hexagonal B2NP (P-6m2, #187) was studied in rev-vdW-DF2, where its volume per atom equals 12.2 Å³ per atom.
In4Te2SeS (Cm) was studied in PET-OMAD-S+D3(BJ) (machine-learned potential), where its E_form equals -0.34 eV/atom.
rhombohedral SnSi4C3Ge2 (R3m, #160) (pressure: 8 GPa) was studied in DFT (PBE), where its density of states N(E) averaged over approximately EF ± 0.2 eV equals 0.137 states/eV per atom.
Within DFT (PBEsol), rhombohedral Ni3Cu3Sn2 (R3m, #160) (pressure: 5 GPa) is found to have a volume per atom of 12.7 Å³ per atom.
Within DFT (PBEsol), tetragonal BaSrHfSnO6 (P4/nmm, #129) is found to have a calculated smallest direct gap of 2.559 eV.
Within DFT (PBEsol), Zn2SeTe (R3m) (-1.2% biaxial strain in the (0001) plane) is found to have a unit-cell parameter a of 4.091 angstrom, a c of 81.68 angstrom, a density ρ of 5.677 g/cm^3, a mean nearest-neighbour distance of 2.491 angstrom, a shortest Te–neighbor distance in the first coordination shell of 2.567 angstrom and a distance from Te to its farthest first-shell neighbor of 2.625 angstrom.
When unstrained MnO2 (P42/mnm) is measured, the ordered moment is 2.34 μB (for Mn). tetragonal MnO2 (manganese(IV) oxide) (P4_2nm, #102) ((001) biaxial strain, ε∥ = +3%, ε⊥ = 0) was studied in PBEsol+U, where its largest atomic spin magnetic moment equals 3.053 Bohr magnetons.
Within DFT (PBE), CdZnSeTe (Pm) (-1% biaxial strain in the (001) plane) is found to have a volume per atom of 29.2 Å³ per atom.
Al2B2N3P (P3m1) was studied in DFT (PBE), where its calculated smallest direct gap equals 1.315 eV.
Mn2Co3Ni3 (P4mm) was studied in DFT (PBE), where its calculated bandgap energy equals 0.00 eV.
trigonal PtSiCSn (P3m1, #156) (under biaxial strain of +1.5% in the (0001) plane) was studied in DFT-LDA, where its density of states N(E) averaged over approximately EF ± 0.2 eV equals 0.353 states/eV per atom.
Experimentally, Na3N (Pm-3m) has a volume of 26.37 Å³/atom (293 K, diffraction). Within DFT-LDA, Na3N (P63/mmc) is found to have a volume per atom of 15.2 Å³ per atom.
Within DFT (PBE), HfAuGa (P-6m2) is found to have an E_form of -0.52 eV/atom.
When SnO2 (phase not stated) is measured, the band gap is 3.5 eV (approximate value, undoped n-type). anatase-type stannic oxide was studied in TASK, where its calculated bandgap energy equals 3.24 eV.
hexagonal ZrSiC2 (P6_3mc, #186) (under biaxial strain of -1% in the (0001) plane) was studied in DFT (PBEsol), where its relative change in the (0001) interplanar spacing equals 0.529 %.
trigonal Sn4S7Se (P3m1, #156) was studied in DFT-LDA (remark: doubtful: it includes the strain energy of another functional's geometry), where its E_form equals -0.49 eV/atom.
trigonal In2SeS (P-3m1, #164) (under biaxial strain of -1.5% in the (0001) plane) was studied in PBE+D2, where its calculated bandgap energy equals 0.81 eV.
As measured, BN (P63/mmc) has a highest zone-centre phonon of 1367 cm⁻¹ (hexagonal, AA' stacking, infrared spectroscopy). h-boron nitride was studied in rev-vdW-DF2 (remark: without LO-TO splitting), where its highest Γ-point phonon frequency equals 1346 cm-1.
Within PET-MAD-S 1.6 (machine-learned potential), orthorhombic CsScI4 (Cmmm, #65) is found to have an E_form of -1.64 eV/atom.
trigonal In4Al2N5P (P3m1, #156) (constrained to the Ga4Al2N5P lattice) was studied in r2SCAN meta-GGA, where its density of states N(E) averaged over approximately EF ± 0.4 eV equals 0.032 states/eV per atom.
A 2D slab of Bi2OSe2 was studied in DFT (PBEsol), where its conduction band minimum below the vacuum level equals 4.43 eV.
rhombohedral Mg2AsCl (R3m, #160) (pressure: 2 GPa) was studied in PET-OMAD-S (machine-learned potential), where its volume per atom equals 23.8 Å³ per atom.
Within PET-OMAD-S (machine-learned potential), orthorhombic Ag3Bi3AuSb (Pmm2, #25) is found to have a volume per atom of 24.3 Å³ per atom.
As measured, WS2 (R3m) has an optical gap of 2.07 eV (3R). Within r2SCAN meta-GGA, 3R-tungsten disulphide (R3m, #160) is found to have a calculated bandgap energy of 1.01 eV.